DFT results

Q: What does PBEsol give for a gallium dopant on a lead site (GaPb) in tetragonal lead titanate (P4mm, no. 99) (16.7% Ga doping) (remark: doubtful: two programs disagree under PBEsol)?
A: The largest on-site spin moment is 0.367 μ_B.

Q: What does r²SCAN+rVV10 give for 6H-perovskite Ba3LaRu2O9?
A: The largest on-site spin moment is 0.872 μ_B.
Experimentally, it has an ordered moment of 1.4 μB (6-layer polytype, for Ru, 1.6 K, neutron powder diffraction).

Task: estimate the HSE06 result for Tl2CrFI3 (Immm, no. 71).
Answer: largest on-site spin moment 3.337 μ_B

Q: What does PBEsol+SOC give for Ni2GeO4 (Fd-3m)?
A: The largest on-site spin moment is 1.542 μ_B and the maximum absolute site-resolved orbital moment m_orb is 0.143 μ_B.
Experimentally, it has an ordered moment of 2.2 μB (cubic, for Ni, 4.2 K).

Q: What does HISS give for MnPbTeO6 (P312, no. 149) (remark: not the ground state)?
A: The largest on-site spin moment is 2.791 μ_B.

Task: estimate the PBEsol result for CeCoSb2 (100) (P4/nmm, no. 129) (4.3 Å thick film).
Answer: largest on-site spin moment 0.000 μ_B

Q: What does r2SCAN give for the neutral gallium self-interstitial (Ga_i) in Ga3NP2 (I-4m2, no. 119) (simulation box of 30 atoms)?
A: The largest on-site spin moment is 0.126 μ_B.

Task: estimate the WC result for MgMnTe2 (P-4m2) (remark: not the ground state).
Answer: largest on-site spin moment 4.214 μ_B

Task: estimate the r2SCAN result for a phosphorus dopant on an oxygen site (PO) (site 2 of 3) in Cs3HSe2O8 phase III (12.5% P doping) (remark: doubtful: two programs disagree under PBEsol).
Answer: largest on-site spin moment 0.135 μ_B

Q: What does PBEsol give for the (100) surface of EuI2 (Pnma) (12.1 Å film)?
A: The largest on-site spin moment is 6.944 μ_B.

Q: What does PBEsol give for LiGaMn2O6 (R3, no. 146)?
A: The largest on-site spin moment is 2.534 μ_B.

Q: What does SOGGA give for As substituting for S in NaLiH2S2 (C2) (1 in 8) (remark: doubtful: the result may have an error that comes from the set-up or the analysis)?
A: The largest on-site spin moment is 0.354 μ_B.

Task: estimate the mBEEF result for the (100) surface of SrCo2Ga2 (I4/mmm) (8.3 Å film).
Answer: largest on-site spin moment 1.621 μ_B

Task: estimate the mBEEF result for the (11-20) surface of KIrF6 (R-3m) (15.2 Å film).
Answer: largest on-site spin moment 1.325 μ_B

Task: estimate the PBEsol result for Sr4MoAlO8 (Cmmm, no. 65) (remark: doubtful: differences from other cells or methods may come from unequal k-meshes, smearings or other settings).
Answer: largest on-site spin moment 0.534 μ_B

Task: estimate the PBEsol result for a neutral aluminum-site vacancy (VAl) (site 2 of 2) in GaAl2N3 (P31m, no. 157) (simulation box of 36 atoms).
Answer: largest on-site spin moment 0.436 μ_B

Task: estimate the HISS result for Gd3CuO6 (P-1, no. 2).
Answer: largest on-site spin moment 6.926 μ_B

Q: What does r2SCAN give for wolframite-type nickel molybdate (P2/c, no. 13) (remark: not the ground state)?
A: The largest on-site spin moment is 1.649 μ_B.
In the lab, NiMoO4 (C2/m) shows an ordered moment of 1.62 μB (for Ni, 1.5 K, neutron powder diffraction).

Task: estimate the HSE06 result for MnPtNi2N (P4/mmm, no. 123).
Answer: largest on-site spin moment 3.583 μ_B

Q: What does HSE06 give for UVMoO6 (Cm, no. 8)?
A: The largest on-site spin moment is 1.811 μ_B.

Task: estimate the LDA result for Sn substituting for V in Cs2AgVS4 (Fddd) (25% Sn).
Answer: largest on-site spin moment 0.108 μ_B

Q: What does MVS give for an antimony dopant on a tellurium site (SbTe) in Cs6OTe2 (P-3, no. 147) (1 out of 6)?
A: The largest on-site spin moment is 0.300 μ_B.

Q: What does r²SCAN+rVV10 give for a neutral phosphorus-site vacancy (v_P) in MgMnVP2O8F2 (P-1, no. 2) (simulation box of 30 atoms) (remark: doubtful: the result may have an error that comes from the set-up or the analysis)?
A: The largest on-site spin moment is 3.052 μ_B.

Task: estimate the HSE06 result for Y2NiF8 (110) (C2/m, no. 12) (5.5 Å thick film).
Answer: largest on-site spin moment 1.788 μ_B

Q: What does LDA give for Zn3Ru2OsF18 (P3)?
A: The largest on-site spin moment is 1.633 μ_B.

Task: estimate the r²SCAN-L result for potassium chromium disulfide (R3m, no. 160).
Answer: largest on-site spin moment 2.966 μ_B
Measurements on KCrS2 (R-3m) find an ordered moment of 3.04 μB (powder, for Cr, neutron diffraction).

Q: What does r2SCAN give for Eu2H3Br (P-3m1, no. 164)?
A: The largest on-site spin moment is 6.568 μ_B.

Q: What does HSE06+D3(BJ) give for Ti2VSn2S10 (C2/m, no. 12)?
A: The largest on-site spin moment is 1.071 μ_B.

Q: What does rVV10 give for an isolated sheet of AuCoF6 (P-1, no. 2) (1-layer slab)?
A: The largest on-site spin moment is 2.844 μ_B.

Task: estimate the PBEsol+U result for Cs4CdFeF8 (Cmmm, no. 65).
Answer: largest on-site spin moment 3.791 μ_B

Task: estimate the PBEsol result for the (100) surface of KH2MnPO5 (Pmn21) (8.5 Å film) (remark: not the ground state).
Answer: largest on-site spin moment 3.965 μ_B

Q: What does HSE06 give for Mn2ZrSe4 (P-1)?
A: The largest on-site spin moment is 4.479 μ_B.